First-principles data

Crystal & Space group & Case & Functional & Remark & Result & expt. \\
\hline
tetragonal CsAgF3 & #140 & +2.4% equibiaxial strain in (001) & vdW-DF-cx & - & volume 17.9 Å³/atom & unstrained CsAgF3 (I4/mcm): volume = 17.94 Å³/atom (diffraction) \\
PbSb2O6-type CaSb2O6 & - & (10-10) plane strained biaxially by +2.4%, remaining dimensions unchanged & PBEsol & - & mean electron mass 0.39 m_e & - \\
cubic Ta3MoC4 & #221 & - & revPBE & - & density of states within about 0.2 eV of the Fermi level 0.414 states/eV per atom & - \\
Sn2SiGeO8 & Pmmm & +1% biaxial strain in the (001) plane, other dimensions held & PBEsol & - & mean electron mass 0.20 m_e & - \\
tetragonal Co9Pt2Pd & #123 & - & PBE & - & net moment 1.37 μB/atom & - \\
Mo3S4Se2 & - & 2D form & PBEsol & - & electron affinity 4.01 eV & - \\
CdZnCl4 & - & 2D form, isotropic in-plane strain of +2% & optB88-vdW & - & energy relative to the unstrained cell 4.767 meV/atom; mean in-plane stress, positive in tension 0.914 N/m & - \\
orthorhombic Cd3HgS2Se2 & #25 & +0.75% equibiaxial strain in (100) & PBE+D3(BJ) & - & hole mass (harmonic mean over directions) 0.125 m_e; energy relative to the unstrained cell 0.722 meV/atom; mean in-plane stress, positive in tension 0.570 GPa & - \\
tetragonal InGaAl2Sb4 & #115 & - & GW (G0W0@PBE) & - & calculated smallest direct gap 0.841 eV & - \\
Ge2PtS4Se2 & P-3m1 & - & rev-vdW-DF2 & - & density 5.699 g/cm³; mean distance to the nearest neighbour 2.468 Å; lattice constant a 3.557 Å; lattice constant c 16.66 Å; mean distance from the Ge site to its 6 nearest neighbours 2.517 Å & - \\
rhombohedral ZrHfS4 & #166 & at the lattice parameters of ZrTiS4 & PBE & - & density of states within about 0.2 eV of the Fermi level 0.173 states/eV per atom & - \\
monoclinic Sn7Si & #8 & -1.5% equibiaxial strain in (001) & PBEsol & - & density of states within about 0.2 eV of the Fermi level 0.077 states/eV per atom; energy relative to the unstrained cell 3.857 meV/atom; mean in-plane stress, positive in tension -1.273 GPa & - \\
orthorhombic NaKH2S2 & #49 & - & PBE & - & density 1.427 g/cm³; mean distance to the nearest neighbour 1.914 Å; lattice constant a 4.867 Å; lattice constant b 7.655 Å; lattice constant c 8.006 Å; mean distance from the K site to its 8 nearest neighbours 3.278 Å & - \\
Al2NP & P3m1 & - & MACE-MPA-0 (machine-learned potential) & - & volume 15.2 Å³/atom & - \\
trigonal AlWCO & #156 & - & PBEsol & without LO-TO splitting & top optical phonon 858 cm-1 & - \\
tetragonal TaVS5 & #107 & - & LDA & - & volume 30.0 Å³/atom & - \\
hexagonal MoSeS & #187 & +1.5% equibiaxial strain in (0001) & PBE+D3(BJ) & - & lattice constant a 3.259 Å; lattice constant c 24.69 Å; density 6.053 g/cm³; mean distance to the nearest neighbour 2.465 Å; shortest distance from Se to its first shell of neighbours 2.524 Å; longest distance from Se to its first shell of neighbours 2.532 Å & - \\
rhombohedral ScGa2AlO6 & #146 & +1.2% uniaxial strain parallel to [0001] & GLLB-SC & - & mean electron mass 0.42 m_e & - \\
orthorhombic CoMnB2 & #38 & - & SevenNet-l3i5 (machine-learned potential) & - & energy of formation -0.40 eV/atom & - \\
orthorhombic S3O4 & #47 & - & r²SCAN & doubtful: it includes the strain energy of another functional's geometry & energy of formation 0.15 eV/atom & - \\
Zn2SeTe & P3m1 & - & HSE06@PBE & - & calculated smallest direct gap 1.215 eV & ZnSe0.5Te0.5 (alloy, F-43m): band gap = 2.3 eV \\
PdAgCuBi & P3m1 & on the lattice of PdAgCuIn & LAK & - & calculated band gap 0.00 eV & - \\
rhombohedral Zr4MoC5 & #166 & - & PBEsol & - & volume 12.1 Å³/atom & - \\
tetragonal Li2BaTa2O7 & #139 & at the lattice parameters of Li2SrTa2O7 & PBEsol & without LO-TO splitting & top optical phonon 782 cm-1 & - \\
monoclinic Ru2PS2Br & #4 & +2.25% equibiaxial strain in (001) & LDA & - & volume 16.0 Å³/atom & - \\
zinc-blende AlAs & - & - & GW (G0W0@PBE) & - & calculated band gap 2.06 eV & band gap = 2.17 eV (298 K) \\
monoclinic Bi2Sb2Se3Te3 & #8 & - & PET-MAD-S 1.6+D3(BJ) (machine-learned potential) & - & shear modulus (Hill average) 16.76 GPa; Young's modulus (Hill average) 42.74 GPa & - \\
2H-SiGe & - & - & PBE & - & density 3.788 g/cm³; mean distance to the nearest neighbour 2.425 Å; lattice constant a 3.953 Å; lattice constant c 6.527 Å; shortest distance from Si to another atom 2.425 Å & - \\
rock-salt KBr & Fm-3m & at 2 GPa & PBE & - & mean electron mass 0.37 m_e & KBr (Fm-3m) at ambient pressure: electron mass = 0.7 m_e (polaron mass, cyclotron resonance) \\
HfCo2Si2 & I4/mmm & - & LDA & doubtful: it includes the strain energy of another functional's geometry & energy of formation -0.84 eV/atom & - \\
rhombohedral PbSnF4 & #166 & - & MS2 & doubtful: it includes the strain energy of another functional's geometry & energy of formation -2.25 eV/atom & - \\
willemite-II Si3N4 & I-43d & -4.5% biaxial strain in the (110) plane & PBEsol & without LO-TO splitting & top optical phonon 1030 cm-1 & unstrained Si3N4 (beta, P63/m): highest zone-centre phonon = 1045 cm⁻¹ (ceramic, 300 K, micro-Raman) \\